ScRuSn (space group I4/mmm); r2SCAN, for the best-conducting or the mean polarisation (remark: above a zero of ε1 at 0.74 eV that is too damped to count); energy of the lowest plasmon for the best-conducting or the mean polarisation: 14.26 eV
Ho2Be2SiO7 (space group P-421m), temperature: 300; Boltzmann equation in the hybrid HSE06; mean lattice thermal conductivity at 300 K by the Boltzmann equation in HSE06: 7.11 W/(m K); lattice thermal conductivity in its worst direction at 300 K by the Boltzmann equation in HSE06: 6.44 W/(m K); ratio of the best direction's lattice thermal conductivity to the worst's at 300 K by the Boltzmann equation in HSE06: 1.31; mean width of the phonons, as a share of their frequency, at 300 K by the Boltzmann equation in HSE06: 1.78 %; share of the lattice thermal conductivity that is tunnelling between modes at 300 K by the Boltzmann equation in HSE06: 7.89 %
monoclinic Cu2GeS3; r2SCAN; density: 4.48 g/cm³; energy above competing phases: 9 meV/atom; cohesive energy: 3.83 eV/atom; vs observed: density = 4.36 g/cm³
(150)-oriented SmSnBi surface (space group Cmcm); r2SCAN+rVV10; surface energy: 0.9 J/m2
(102)-oriented Fe11Co5 surface (space group P4/mmm); r2SCAN; surface energy: 2.8 J/m2
orthorhombic In2Mo3O12; HSE06 (remark: without LO-TO splitting); highest zone-center phonon frequency: 1036 cm-1
(221)-oriented Ti3Sn surface (space group Pm-3m); r2SCAN+rVV10; surface energy: 1.9 J/m2
ZnSnN2 (space group P3m1); r2SCAN; formation energy: 0.0 eV/atom
Hf2Zr3Ge2Sb2 (space group Cmcm); r2SCAN+rVV10; net magnetic moment: 0.0 μB/atom
cubic BaSnO3 (space group Pm-3m); r2SCAN+rVV10; bulk modulus: 164 GPa; vs observed: bulk modulus = 178 GPa (cubic perovskite, powder, high-pressure x-ray diffraction)
rock-salt GaN; DD-RSH-CAM with spin-orbit coupling; theoretical excess of the least direct gap over the band gap by DD-RSH-CAM: 1.81 eV
Na3PaO4 (space group I4/mmm); HSE06; net magnetic moment: 0.0 μB/atom
Hf3AlC4 (space group Pm-3m); r2SCAN; volume: 12 Å³/atom
Cu2ZnSiSe2S2 (space group C2); Boltzmann equation in r2SCAN; share of the lattice thermal conductivity that is tunnelling between modes at 300 K by the Boltzmann equation in r2SCAN: 1.71 %; ratio of the best direction's lattice thermal conductivity to the worst's at 300 K by the Boltzmann equation in r2SCAN: 1.06; lattice thermal conductivity in its worst direction at 300 K by the Boltzmann equation in r2SCAN: 5.52 W/(m K); mean width of the phonons, as a share of their frequency, at 300 K by the Boltzmann equation in r2SCAN: 2.42 %; mean lattice thermal conductivity at 300 K by the Boltzmann equation in r2SCAN: 5.68 W/(m K)
(21-34)-oriented La3BiO6 surface (space group R-3); r2SCAN; surface energy: 0.7 J/m2
Sc2NiS (space group Cmcm); r2SCAN; root-mean-square Fermi velocity: 3.05 10⁵ m/s; plasma frequency along a: 3.73 eV; plasma frequency along b: 1.54 eV; plasma frequency along c: 4.01 eV